Computed values

crystal, symmetry, system, lab value, method, remark, result
ClKPTi, "R3m, No. 160", uniaxial strain ε = -3% along [0001], -, GGA-PBEsol, -, electronic DOS in a window of about ±0.2 eV centered on the Fermi energy 0.487 states/eV per atom; mean Fermi speed 0.953 10⁵ m/s; spin polarization P close to the Fermi level 89.02 %; largest single-site spin moment (m_max) 0.683 μ_B; strain energy 4.449 meV atom⁻¹; σ_uniaxial (tensile > 0) -1.946 GPa
As2LaLiV, "Pmmm, No. 47", +2.4% (100) biaxial strain, -, GGA-PBEsol, doubtful, strain energy 7.489 meV atom⁻¹
Ba2PbP2, Cmc21, -, -, LDA, -, E_form -0.87 eV atom⁻¹
HfNb2O8Zr, "P2/m, No. 10", -, -, GGA-PBE, -, V/N 10.8 Å³ per atom
CoNiSi2Ge2, R-3m, -, -, GGA-PBEsol, -, DOS(EF) 0.213 states/eV per atom
B1 rubidium bromide, -, -, volume = 40.65 Å³/atom (diffraction), LDA, -, V/N 37.1 Å³ per atom
α-PbO2-type germanium dioxide, "Pbcn, No. 60", -, GeO2 (P42/mnm): volume = 9.23 Å³/atom (diffraction), GGA-PBEsol, -, V/N 9.2 Å³ per atom
Cd2S3Se2Zn3, "R3m, No. 160", -, -, GGA-PBEsol, -, V/N 22.6 Å³ per atom